With PBEsol, we obtain for NaMgF3 in Cmcm (started as Cmcm) a B_0 of 65 GPa. In the lab, it shows a bulk modulus of 54 GPa (powder, high-pressure XRD equation of state extrapolated to zero pressure).
Calculations on YGa2AlN4 in P2/m (on the lattice of YSc2AlN4) with PET-OMAD-S (machine-learned potential) yield a B_0 of 123 GPa.
Calculations on cubic KMnH₃ in Pm3̄m with PBEsol yield a B_0 of 46 GPa.
With SevenNet-0 (machine-learned potential), we obtain for orthorhombic FeVO₄ in Cmmm a B_0 of 143 GPa. Measurements on FeVO4 (P2/c) find a bulk modulus of 174 GPa (high-pressure powder XRD).
With MACE-MPA-0 (machine-learned potential), we obtain for monoclinic ordered NiGe₀.₂₅Si₀.₇₅ in Pm a B_0 of 157 GPa.
With LDA, we obtain for cubic perovskite CsCdBr₃ in Pm3̄m a B_0 of 34 GPa.
Calculations on B2 AgMg with PBEsol yield a B_0 of 75 GPa. When it is measured, the bulk modulus is 67.6 GPa (beta', single crystal, 150 K, from single-crystal elastic constants).
Calculations on BaAl2HfO6 in P4/mmm with MACE-MPA-0 (machine-learned potential) yield a B_0 of 180 GPa.
Calculations on rhombohedral ordered HgS₀.₆Se₀.₄ in R3m with Stillinger-Weber (force field) yield a B_0 of 61 GPa.
Calculations on SnSi3Ge4 in P-43m with PET-OMat-S (machine-learned potential) yield a B_0 of 63 GPa.
Calculations on cubic PbHfO3 in Pm-3m (started as Pm-3m) with PBE yield a B_0 of 166 GPa. In experiments on PbHfO3 (orthorhombic perovskite, Pbam), the bulk modulus is 142 GPa.
Calculations on cubic Ag in Fm3̄m with r2SCAN yield a B_0 of 103 GPa. In experiments on it, the bulk modulus is 100 GPa (approximate value).